As measured, SiC (P3m1) has a volume of 10.34 Å³/atom (diffraction).
Task: estimate the PET-MAD-S 1.6 (machine-learned potential) result for 19H-SiC (P3m1).
Answer: atomic volume 10 Å³/atom

Q: What does RPBE give for AuCuSn₂ (P3̄m1)?
A: The density of electronic states g(E) within roughly 0.2 eV on either side of the Fermi level is 0.318 states/eV per atom and the mean Fermi speed is 11.42 10⁵ m/s.